DFT results

Calculations on cesium platinide (Cs₂Pt) [Pnma] with PBE yield a magnetization M of 0.00 μB per atom.

With PBE, we obtain for BeC₂N₄H₂ [I-4] a volume per atom of 25.8 Å3/atom.

Calculations on vanadium molybdenum nitride (VMo₂N₃) [P6₃/mmc] with r2SCAN yield a crystal density of 8.14 g/cm^3, an atomization energy per atom of 5.79 eV/atom and an electronic DOS g(E_F) of 0.40 per eV per atom.

Calculations on lithium oxalate (Li₂C₂O₄) [P2₁/c] with r2SCAN+rVV10 yield a volume per atom of 9.1 Å3/atom.

With r2SCAN, we obtain for barium gold tantalum oxide (Ba₂AuTaO₆) [I4/mmm] an E_form of -2.47 eV/atom.

Calculations on lithium selenide (Li₂Se) [F-43m] with r2SCAN yield a magnetization M of 0.00 μB per atom.

Calculations on rubidium hafnium bromide (Rb₂HfBr₆) [Fm-3m] with PBE yield a crystal density of 4.16 g/cm^3, a formation energy ΔE_cp relative to the most competing phases of -54 meV per atom and an atomization energy per atom of 3.45 eV/atom.

Calculations on the Ir-In-Sn compound IrInSn [F-43m] with r2SCAN yield an E_form of -0.29 eV/atom.

In experiments on PbCO3 (Pnma), the volume is 13.54 Å³/atom (diffraction). Calculations on cerussite (lead carbonate) [Pnma] with PBE yield a volume per atom of 14.1 Å3/atom.

Calculations on the Pt-Ga-Al compound Pt₆Ga₂Al₇ [R-3] with r2SCAN yield a magnetization M of 0.00 μB per atom.

With r2SCAN, we obtain for B7 P1 Ru9 [Pm] a crystal density of 9.21 g/cm^3, a formation energy ΔE_cp relative to the most competing phases of 87 meV per atom, an atomization energy per atom of 6.37 eV/atom and an electronic DOS g(E_F) of 0.29 per eV per atom.

Calculations on sodium calcium chromium fluoride (NaCaCrF₆) [P6₃22] with PBEsol yield a calculated energy gap of 2.38 eV.

Calculations on Cl2 Eu2 Hf1 O4 [I4/mmm] with r2SCAN yield a volume per atom of 15.9 Å3/atom.

With G0W0 from r2SCAN, we obtain for lutetium copper scandium sulfide (LuCu₂ScS₄) [Pmc2₁] (start: r²SCAN) a smallest direct quasiparticle gap from G0W0 on top of r2SCAN of 1.80 eV and a direct QP gap minus fundamental QP gap (G_0W_0 from r2SCAN) of 0.04 eV.

Calculations on Ruddlesden–Popper Cs₂PbI₂Cl₂ with r2SCAN yield a crystal density of 4.25 g/cm^3, a formation energy ΔE_cp relative to the most competing phases of -14 meV per atom and an atomization energy per atom of 2.99 eV/atom.

With r2SCAN, we obtain for RhRuO4 [P21/c] a crystal density of 7.13 g/cm^3, an atomization energy per atom of 4.95 eV/atom and an electronic DOS g(E_F) of 0.341 per eV per atom.

With r2SCAN, we obtain for Ruddlesden-Popper Eu₂TiO₄ a max. atomic moment of 6.57 μB, a μ_0M_s of 1.74 T, a magnitude of the spin polarization at the Fermi level of 86 % and an E(lowest non-FM order) − E(FM) of 6 meV per magnetic atom.

With r2SCAN, we obtain for the Na-Y-Pb compound NaYPb [F-43m] a crystal density of 5.47 g/cm^3 and an atomization energy per atom of 3.06 eV/atom.

With r2SCAN, we obtain for Al1 Sb1 Sr1 Te4 [P2₁/m] a crystal density of 4.81 g/cm^3, a formation energy ΔE_cp relative to the most competing phases of 83 meV per atom and an atomization energy per atom of 3.19 eV/atom.

Calculations on manganese zirconium chloride (MnZrCl₆) [R-3] with r2SCAN+U yield a max. atomic moment of 4.50 μB, a μ_0M_s of 0.00 T and an E(lowest non-FM order) − E(FM) of -2 meV per magnetic atom.

With r2SCAN+rVV10, we obtain for I1 In1 S3 Ta1 [Pca2₁] (remark: the magnetic order is undecided) a magnetization M of 0.11 μB per atom.

With HSE06, we obtain for Hg2Sb2O7 [Fd-3m] a calculated smallest direct gap of 1.74 eV.

Calculations on C1 S1 Sc2 [R-3m] with r2SCAN+rVV10 yield an E_form of -1.58 eV/atom.

With vdW-DF-cx, we obtain for calcium gold iodide (CaAuI) [P4/nmm] a volume per atom of 27.4 Å3/atom.

With r2SCANh, we obtain for barium bismuth oxide (BaBi₂O₆) [P-31m] an E_form of -1.46 eV/atom.

With r2SCAN+U, we obtain for iron scandium oxide (FeScO₃) [Pnma] a volume per atom of 11.2 Å3/atom.

With an optimally tuned hybrid (PBE-based), we obtain for lutetium oxyiodide (LuOI) [P4/nmm] a tuned short-range Hartree–Fock exchange fraction of 44.7 % and a spread of the WF selected for tuning of 2.35 Å².

With HSE06, we obtain for B2 Be1 O4 [P3₁] a calculated smallest direct gap of 9.69 eV, a crystal density of 3.18 g/cm^3 and a formation energy ΔE_cp relative to the most competing phases of 15 meV per atom.

With r2SCAN+rVV10, we obtain for the Ni-Bi compound NiBi₂ [C2/m] an E_form of 0.00 eV/atom.

Calculations on lead fluoride (PbF₃) [R-3m] with r2SCAN yield a volume per atom of 14.7 Å3/atom.

With r2SCAN, we obtain for YMnAl [Imma] a max. atomic moment of 3.82 μB, a μ_0M_s of 0.00 T, a magnitude of the spin polarization at the Fermi level of 0.0 % and an E(lowest non-FM order) − E(FM) of -59 meV per magnetic atom.

With PBE0, we obtain for cesium hexafluoroarsenate (CsAsF₆) [P3m1] a magnetization M of 0.00 μB per atom.